DFT results

Ga3As2Sb [Cmc21, no. 36] | PBEsol | cell volume per atom: 24.5 A^3/atom
Ca2ThS4 [Cmmm, no. 65] | PBEsol | cell volume per atom: 26.6 A^3/atom
CuSn2 [Fm-3m] | PBEsol | cell volume per atom: 21.8 A^3/atom
RbCeS2 [R-3m, no. 166] | B1WC | cell volume per atom: 29.0 A^3/atom [experiment: volume 29.77 Å³/atom (293 K, diffraction)]
TaPt2Cu [Pmmm] | EAM (force field) | cell volume per atom: 14.6 A^3/atom
MgCdTe2 [R3m, no. 160] | r2SCAN | cell volume per atom: 34.5 A^3/atom
Rb2N2F [C2/m] | PBEsol | cell volume per atom: 21.1 A^3/atom
InGa2B2As5 [R3m, no. 160], at 1.5 gigapascals | PBEsol | cell volume per atom: 19.5 A^3/atom
rock-salt tantalum carbide [Fm-3m, no. 225], ε_biax = -0.8% in the (110) plane | N12 | cell volume per atom: 10.6 A^3/atom [experiment: unstrained TaC (Fm-3m): volume 11.04 Å³/atom (diffraction)]
Zn2GeSiBiSb3 [P1, no. 1] | PET-OMAD-S (machine-learned potential) | cell volume per atom: 28.2 A^3/atom
HfZrNi2 [Amm2] | SevenNet-l3i5 (machine-learned potential) | cell volume per atom: 16.5 A^3/atom
Ti2TaBi [P4/mmm] | MS-B86bl | cell volume per atom: 18.8 A^3/atom
Sn3PbS3Se [Pmmm, no. 47] | PBEsol | cell volume per atom: 24.7 A^3/atom
TiO2(B) [C2/m] | rigid-ion Morse (force field) (remark: doubtful: it relaxed to a cell whose proportions differ from the given one's by over 8%) | cell volume per atom: 12.3 A^3/atom [experiment: TiO2 (P42/mnm): volume 10.40 Å³/atom (diffraction)]
β1-Cu3Al [Fm-3m, no. 225] | EAM (force field) | cell volume per atom: 13.2 A^3/atom
CoAl2 [P4/mmm, no. 123] | SevenNet-l3i5 (machine-learned potential) | cell volume per atom: 14.9 A^3/atom